ordered GaP₀.₅As₀.₅ in Pmc2₁ by GGA-PBEsol -> polycrystalline shear wave velocity 3.149 km/s, Debye temperature ΘD from the average sound velocity 375.1 K
LaZrPd2Sb2 in P-3m1 by TM -> mean density of states in a window of roughly ±0.2 eV centred on EF 0.538 states/eV per atom
Bi₂MnMgS₄Br₂(1 1 0) slab in C2/m, film 11.1 angstroms in thickness by TASK (remark: not the ground state) -> magnetic moment 0.5 μB/atom
YInO3 in P63cm, Dy substituting for Y (site 2 of 2), 1 in 6 by r2SCAN meta-GGA -> calculated largest Eg near the Fermi energy 1.489 eV, calculated energy gap between occupied and unoccupied states 0.000 eV [experiment: undoped YInO3 (P63cm): band gap = 3.8 eV (powder, diffuse reflectance edge)]
tetragonal V₂ZnO₄, substitutional P impurity at the Zn site, sublattice concentration 1/4 by r2SCAN meta-GGA (remark: not the ground state; doubtful) -> mean density of states in a window of roughly ±0.4 eV centred on EF 0.303 states/eV per atom, DOS spin polarization near EF 43.21 %, total magnetization of the cell 8.986 Bohr magnetons, max. atomic spin moment ms 1.986 Bohr magnetons
ordered Ge₀.₆₈₇₅Si₀.₃₁₂₅ in P3m1, neutral Ge monovacancy (site 11 of 11), silicon-rich, 48 atoms/cell by optB86b-vdW (remark: doubtful: it includes the strain energy of another functional's geometry) -> E_f 1.5 eV
La₃NOS₂ in C2/m by r2SCAN meta-GGA (remark: doubtful) -> mh* (harmonic average over directions) 3.156 m_e
Mg₃Sr₂BaO₆ in C2 by SevenNet-0 (machine-learned potential) -> modulus of rigidity (Hill average) 36.87 GPa, Young's modulus (Voigt–Reuss–Hill average) 95.72 GPa, highest Γ-point phonon frequency of the simulation cell 607.4 cm^-1, energy of mixing ΔE_mix (reference states: BaMgO₂ and SrMgO₂, both in space group P3121) 3.483 meV per atom, Poisson's ratio (Hill) 0.298, aggregate compressional wave velocity VP 5.623 km/s